DFT results

With r2SCAN-L, we obtain for Ag2GaGeSr [Imm2] (on the lattice of SrZn2GaGe) a mean density of states in a window of roughly ±0.2 eV centred on E_F of 0.359 states/eV per atom.
With PBEsol, we obtain for AlInO4Zn [Imma] a cell volume per atom of 11 A^3/atom.
Calculations on HfPd5 [Cmmm] with PBEsol (remark: without LO-TO splitting) yield a top zone-centre optical mode of 207 cm⁻¹.
Calculations on InPt10Sn [C2/m] with PBEsol yield a mean density of states in a window of roughly ±0.4 eV centred on E_F of 0.836 states/eV per atom, a polycrystalline shear modulus in the Voigt-Reuss-Hill approximation of 56.30 GPa, a Hill-averaged Young's modulus of 156.9 GPa, a highest Gamma-point phonon wavenumber of the calculated cell of 192.6 cm⁻¹, a mixing enthalpy with respect to C2/m Pt5In and C2/m Pt5Sn of -3.004 meV/atom and a ν_VRH of 0.394.
Calculations on Al2GaN3 [P-3m1] with r²SCAN yield a lattice parameter a of 2.898 Å, a lattice constant c of 7.107 Å, a crystal density of 5.322 g/cm³, a ⟨d_NN⟩ of 2.039 Å, a shortest Al–neighbor distance in the first coordination shell of 2.027 Å and a longest Al–neighbour distance in the first coordination sphere of 2.037 Å.
With HSE06, we obtain for tetragonal perovskite O3SnTi a computed band gap E_g of 2.2 eV. As measured, O3SnTi (R-3) has a band gap of 1.82 eV (powder, diffuse reflectance).
Calculations on Sn2Zn2SeTe3 [R3m] with r2SCAN+rVV10+SOC (remark: doubtful: it includes the strain energy of another functional's geometry) yield a formation energy per atom of -0.3 eV/atom.
Calculations on K2SrSiO4 [I-42m] with SCAN yield a computed band gap E_g of 3.8 eV.
Calculations on NbS4Se [C2/c] with rev-vdW-DF2 yield a mean density of states in a window of roughly ±0.4 eV centred on E_F of 0.350 states/eV per atom and a highest Gamma-point phonon wavenumber of the calculated cell of 386.5 cm⁻¹.
Calculations on C5Sn3Ti2 [P3m1] with GLLB-SC yield a conduction-band effective mass of 0.75 m_e.
Calculations on CuHfRuSi2 [I-4m2] with PBEsol yield a formation energy per atom of -0.6 eV/atom.
Calculations on Ag2Ga2Sr [I4/mmm] with PBEsol yield an elastic constant C33 of 80.61 GPa, an elastic constant C44 of 25.32 GPa, a ν_VRH of 0.367, a polycrystalline longitudinal sound velocity of 3.587 km/s, a speed of sound (shear waves, polycrystal) of 1.645 km/s and a θ_D from elastic constants of 199.3 K.
With HSE06, we obtain for Al2AsB2N3 [Pmm2] a computed band gap E_g of 0.0 eV.
With HSE06, we obtain for antifluorite dicalcium stannide a computed minimum vertical band gap of 1.226 eV. When Ca2Sn (PbCl2 type, Pnma) is measured, the band gap is 0.9 eV.
With PBEsol, we obtain for CdRh2Zn [Fm-3m] a ν_VRH of 0.355, a polycrystalline longitudinal sound velocity of 4.830 km/s, a speed of sound (shear waves, polycrystal) of 2.289 km/s and a θ_D from elastic constants of 313.6 K.
With PBEsol, we obtain for AlPd2SrTi [I-4m2] (remark: without LO-TO splitting) a top zone-centre optical mode of 293 cm⁻¹.
Calculations on LiZnP [P63mc] with PBEsol yield a lowest zone-centre optic mode frequency (negative when imaginary) of 116.4 cm⁻¹, a lattice thermal conductivity at 300 K, averaged over x, y and z of 5.884 W m-1 K-1, a lattice thermal conductivity perpendicular to the c axis at 300 K of 5.837 W m-1 K-1, a lattice thermal conductivity κ_L along c at 300 K of 5.979 W m-1 K-1 and a lattice thermal conductivity (κ_xx + κ_yy + κ_zz)/3 at 300 K with one isotope per element of 5.992 W m-1 K-1.
Calculations on FeGa2S4 [P-3m1] with LDA yield a cell volume per atom of 18 A^3/atom. In experiments on FeGa2S4 (P-3m1), the volume is 19.91 Å³/atom (diffraction).
With PBEsol, we obtain for 3C-SiC [F-43m] (+1.5% shear strain between [110] and [001]) a ΔE vs. the undeformed cell of 1.771 meV/atom and a τ of 3.657 GPa.
With PBEsol+DMFT, we obtain for W3VCN [Imm2] a long-time d-shell moment in the paramagnet (maximum over sites) of 0.163 μ_B, a largest instantaneous d-shell moment m_inst of 1.792 μ_B and a quasiparticle mass renormalization of 1.116.
Calculations on WCo4Al3 [I4/mmm] with r2SCAN+rVV10 yield a mean density of states in a window of roughly ±0.2 eV centred on E_F of 0.278 states/eV per atom, a degree of spin polarisation around E_F of 83.51 % and a highest spin magnetic moment among all atomic sites of 0.909 μ_B.
With r²SCAN, we obtain for PdCu2 [C2/m] (at 4 GPa) a mean density of states in a window of roughly ±0.2 eV centred on E_F of 0.306 states/eV per atom.
With r²SCAN, we obtain for Cu2GaO4Sc [P-3m1] (1 + 1 superlattice) a conduction-band effective mass of 0.49 m_e.
Calculations on rubidium hexafluoroplatinate(IV) [Fm-3m] with r²SCAN yield a computed minimum vertical band gap of 3.139 eV.
With LDA, we obtain for SSc3Zn [Pm-3m] a ν_VRH of 0.245, a polycrystalline longitudinal sound velocity of 6.458 km/s, a speed of sound (shear waves, polycrystal) of 3.751 km/s and a θ_D from elastic constants of 452.3 K.
With PBEsol, we obtain for AlMoNTi [P-6m2] (remark: without LO-TO splitting) a top zone-centre optical mode of 606 cm⁻¹.
With r²SCAN, we obtain for Al2Cs2P2S [C2/m] a cell volume per atom of 28 A^3/atom.
With SevenNet-0 (machine-learned potential), we obtain for SrNi2As2 [I4/mmm] a cell volume per atom of 18 A^3/atom.
Calculations on Mg3Pb3Se5Te [P3m1] with PBEsol0+SOC yield a cell volume per atom of 32 A^3/atom.
Calculations on AgGa2Hf [P4/mmm] with r²SCAN yield a mean density of states in a window of roughly ±0.2 eV centred on E_F of 0.297 states/eV per atom, an isotropically averaged Drude plasma energy of 5.427 eV, an in-plane Drude plasma frequency of 4.996 eV, a c-axis Drude plasma frequency of 6.199 eV, a direction-averaged ρλ of 14.21 10⁻¹⁶ Ω m² and an in-plane ρλ product of 17.35 10⁻¹⁶ Ω m².
Calculations on CdSSeZn [P-4m2] with evGW0@r2SCAN yield a computed minimum vertical band gap of 2.312 eV. Experimentally, Cd0.5Zn0.5S0.5Se0.5 (wurtzite, P63mc) has a band gap of 2.43 eV (film, 300 K, optical transmission).
With PBEsol, we obtain for CuNb3Ru4 [I4/mmm] a cell volume per atom of 15 A^3/atom.